DFT results

PBE+D3(BJ) run on Sn4Pt4S8Te7Se (P3m1) finished: density of states N(E) averaged over approximately EF ± 0.4 eV = 0.364 states/eV per atom, formation energy referenced to the P3m1 phases of SnPtS₂Se₂ and SnPtS₂Te₂ = 15.90 meV per atom
rev-vdW-DF2 run on orthorhombic ReMo₃S₈ (Pmm2), neutral vacant sulfur site (Va_S) (site 2 of 4), 24-site supercell (remark: doubtful: the average over energy may be far from the value at the Fermi level itself, and can even change the other way) finished: density of states N(E) averaged over approximately EF ± 0.4 eV = 0.153 states/eV per atom
GGA-PBEsol run on hexagonal RuScP (P6̄2m), neutral phosphorus antisite on the ruthenium site (P_Ru), 27-site supercell finished: density of states N(E) averaged over approximately EF ± 0.4 eV = 0.381 states/eV per atom
LDA run on hexagonal TaP (P6̄m2), tellurium-for-phosphorus substitution (Te_P), 25% Te doping, -1.2% biaxial strain in the (0001) plane finished: density of states N(E) averaged over approximately EF ± 0.4 eV = 0.340 states/eV per atom
PW91 run on tetragonal Ni₃Pd₃CoV (P4̄m2) finished: density of states N(E) averaged over approximately EF ± 0.4 eV = 1.321 states/eV per atom, spin polarization ratio near the Fermi energy = -49.84 %, maximum local spin moment = 1.882 μB
AM05 run on Hf3Ti2MoN6 (Pm), Cl substituting for N (next to 1 Hf, 2 Mo and 3 Ti), 8.33% Cl finished: density of states N(E) averaged over approximately EF ± 0.4 eV = 0.333 states/eV per atom
r²SCAN run on orthorhombic TiLaGe₂ (Cmcm), neutral vacant germanium site (Va_Ge) (5-fold site), 32-site supercell finished: density of states N(E) averaged over approximately EF ± 0.4 eV = 0.692 states/eV per atom
GGA-PBEsol run on monoclinic Al₅Cu₃ (Pm), silver-for-copper substitution (Ag_Cu) (next to 9 Al and 3 Cu), 8.33% Ag substitution finished: density of states N(E) averaged over approximately EF ± 0.4 eV = 0.324 states/eV per atom
rSCAN run on orthorhombic NbB₂ (Cmmm) finished: density of states N(E) averaged over approximately EF ± 0.4 eV = 0.308 states/eV per atom
RPBE run on tetragonal BaNa₂NBr (P4/mmm), cadmium-for-sodium substitution (Cd_Na), 6.25% Cd substitution finished: density of states N(E) averaged over approximately EF ± 0.4 eV = 0.174 states/eV per atom
GGA-PBEsol run on tetragonal Al₁₀RuTi₅ (P4mm) finished: density of states N(E) averaged over approximately EF ± 0.4 eV = 0.534 states/eV per atom
SCAN run on rhombohedral Si₅C₂Ge₂Sn (R3m) finished: density of states N(E) averaged over approximately EF ± 0.4 eV = 0.193 states/eV per atom
LAK run on Si5C3 (Pm), Bi substituting for Si (site 4 of 5), 1 in 20 finished: density of states N(E) averaged over approximately EF ± 0.4 eV = 0.152 states/eV per atom
LDA run on hexagonal RhMnAs (P6̄2m) finished: density of states N(E) averaged over approximately EF ± 0.4 eV = 0.584 states/eV per atom, spin polarization ratio near the Fermi energy = -52.48 %, maximum local spin moment = 3.132 μB [measured: ordered moment = 3.55 μB (hexagonal Fe2P-type, for Mn, 6 K, neutron diffraction)]
optB88-vdW run on TaWS3Te (P3m1), Cl substituting for S (site 3 of 3), 16.7% Cl (remark: doubtful) finished: density of states N(E) averaged over approximately EF ± 0.4 eV = 0.215 states/eV per atom
GFN1-xTB (tight binding) run on WNbS₂Se₂, sheet, +1.6% in-plane biaxial strain finished: density of states N(E) averaged over approximately EF ± 0.4 eV = 0.635 states/eV per atom